First-principles data

crystal  symmetry  case  method  remark  result  lab value
K$_{2}$PdF$_{3}$Cl  Amm2, #38  -  r2SCAN  -  lowest optical phonon at the zone centre (negative if imaginary) 78.41 cm⁻¹  -
BaCu$_{2}$S$_{2}$  I4/mmm, #139  uniaxially strained by -0.75% along [110]  r2SCAN  -  volume 19.1 Å³ per atom  unstrained BaCu2S2 (Pnma): volume 19.51 Å³/atom (diffraction)
C$_{5}$FeSe$_{5}$  C2/c, #15  (100) biaxial strain, ε = +2%  LDA  -  hole mass (harmonic mean over directions) 1.200 m_e  -
Li2MgBr4  Cmmm  +0.8% uniaxial strain along [010]  LDA  -  volume 21.6 Å³ per atom  -
tetramanganese nitride  Pm$\bar{3}$m, #221  uniaxially strained by -1.6% along [111]  PBEsol  doubtful  net moment 0.31 μB per atom  unstrained Mn4N (Pm-3m): saturation moment per atom 0.2 μB (0 K)
K$_{4}$In$_{4}$As$_{3}$P  P1, #1  -  HSE06  doubtful  mean electron mass 0.20 electron masses  -
RbBrCl$_{2}$  R$\bar{3}$m, #166  -  LDA  -  elastic constant C13 7.74 GPa; elastic constant C33 53.39 GPa; elastic constant C44 7.67 GPa; Poisson's ratio (Hill average) 0.304; longitudinal speed of sound in a polycrystal 3.051 km/s; transverse speed of sound in a polycrystal 1.618 km/s  -
Nb$_{6}$MoCo  Pmmm, #47  -  r2SCAN  -  density 8.847 g/cm³; mean distance to the nearest neighbour 2.769 Å; lattice constant a 3.242 Å; lattice constant b 6.378 Å; lattice constant c 6.465 Å; mean distance from the Co site to its 8 nearest neighbours 2.747 Å  -
HfRuI$_{6}$  P$\bar{3}$1m, #162  -  r2SCAN+rVV10  -  elastic constant C33 50.63 GPa; elastic constant C44 7.45 GPa; Poisson's ratio (Hill average) 0.235  -
Y$_{2}$STeH$_{2}$  P$\bar{3}$m1, #164  cell parameters taken from La$_{2}$STeH$_{2}$  WC  -  computed smallest direct gap 1.549 eV  -
Na$_{3}$Cu$_{3}$Zn$_{2}$NiO$_{6}$  P31m, #157  -  PET-OMat-S (machine-learned potential)  -  volume 12.6 Å³ per atom  -
Ti$_{2}$Pd$_{2}$Co$_{2}$ZnAl  P$\bar{4}$m2, #115  -  PBEsol+SOC  -  density of states within about 0.2 eV of the Fermi level 0.508 states/eV per atom  -
YPd$_{4}$Cu$_{2}$Si  R$\bar{3}$m, #166  (0001) biaxial strain, ε = +0.75%  PET-OMat-S (machine-learned potential)  -  energy relative to the unstrained cell 1.066 meV/atom; mean in-plane stress, positive in tension 1.475 GPa  -
Sr$_{2}$Ni$_{3}$Sb$_{4}$  P$\bar{4}$m2, #115  -  r2SCAN  -  energy of formation -0.60 eV per atom  -
NbMoTi$_{2}$O$_{8}$  C222, #21  -4.5% biaxial (001) strain at constant perpendicular cell length  r2SCAN  -  net moment 0.24 μB per atom  -
C$_{6}$H$_{2}$F$_{4}$O$_{2}$  P2$_{1}$/c, #14  at a pressure of 1 GPa  r2SCAN+D3(BJ)  doubtful  hole mass (harmonic mean over directions) 7.068 m_e  -
C$_{14}$H$_{14}$N$_{4}$O$_{6}$  P$\bar{1}$, #2  ε = +3% along [100], all other strain components zero  HSE06+D3(BJ)  -  computed band gap 3.52 eV  -
NaSrSbCl6  P312  -  LDA  -  hole mass (harmonic mean over directions) 1.290 m_e  -
Ti$_{5}$C$_{4}$N  Immm, #71  (010) biaxial strain, ε = +1.5%  OFR2  -  density of states within about 0.2 eV of the Fermi level 0.201 states/eV per atom  -
V$_{5}$MoFe$_{4}$  P4/mmm, #123  -  rVV10  -  elastic constant C33 322.4 GPa; elastic constant C44 67.10 GPa; largest spin moment on one atom 1.047 μB; magnetocrystalline anisotropy (positive for an easy axis) -0.006 meV/atom; magnetocrystalline anisotropy per volume (positive for an easy axis) -0.073 MJ/m³; orbital moment of the most magnetic element 0.020 μB  -
zirconium trisulphide  Cmcm, #63  at a pressure of 3 GPa  rMS-RPBEl  -  hole mass (harmonic mean over directions) 1.857 m_e  ZrS3 (P21/m) at ambient pressure: hole mass 0.87 m_e (along b, nano-ARPES)
In$_{2}$Ga$_{2}$AsSb$_{3}$  R$\bar{3}$m, #166  -  HSE06  -  computed band gap 0.00 eV  -
Yb$_{4}$Sb$_{2}$O  I4/mmm, #139  cell parameters taken from Yb$_{4}$As$_{2}$O  r2SCAN+D4  4f levels left out  hole mass (harmonic mean over directions) 0.272 m_e; median energy of the optical transitions 3.889 eV  -
Ga$_{5}$N$_{2}$P$_{2}$Sb  I$\bar{4}$m2, #119  -  PBEsol  -  energy of formation -0.13 eV per atom  -
hexagonal mercury monoxide  -  ε = +2% along [11$\bar{2}$0], all other strain components zero  HSE06+D3  -  mean electron mass 1.18 electron masses  -
stannous telluride  I4$_{1}$md, #109  -  HSE06  -  computed band gap 0.00 eV  SnTe (phase not stated): band gap 0.3 eV (4 K, approximate)
HgGa$_{2}$O$_{2}$Se$_{2}$  P1, #1  -  SevenNet-l3i5 (machine-learned potential)  -  shear modulus (Hill average) 15.71 GPa; Young's modulus (Hill average) 42.11 GPa; Poisson's ratio (Hill average) 0.341; longitudinal speed of sound in a polycrystal 3.298 km/s; transverse speed of sound in a polycrystal 1.622 km/s; elastic Debye temperature 196.4 K  -
Cu4Si2SeSTe4  Cm, no. 8  -  LDA  -  density of states within about 0.4 eV of the Fermi level 0.278 states/eV per atom  -
NbIr$_{2}$Al  Fm$\bar{3}$m, #225  -  PET-OMAD-S (machine-learned potential)  without LO-TO splitting  top optical phonon 274 cm⁻¹  -
Zr$_{2}$SOH$_{2}$Br$_{2}$  Pm, #6  [100], [010] shear strain component = +1.2%  rev-vdW-DF2  -  onset of strong absorption (10 per μm) 2.631 eV; reflectance at 589 nm 25.35 %; refractive index at 589 nm 3.028; extinction coefficient at 589 nm 0.000; refractive index at 193 nm 1.766; extinction coefficient at 193 nm 1.929  -
ScZr$_{5}$  Cm, #8  -  HSE06  -  computed band gap 0.00 eV  -
Sr$_{2}$Y$_{4}$Au$_{4}$ZnAgIn$_{6}$  Imm2, #44  -  r2SCAN  -  density 8.492 g/cm³; mean distance to the nearest neighbour 2.941 Å; lattice constant a 7.841 Å; lattice constant b 13.73 Å; lattice constant c 7.921 Å; mean distance from the Sr site to its 11 nearest neighbours 3.288 Å  -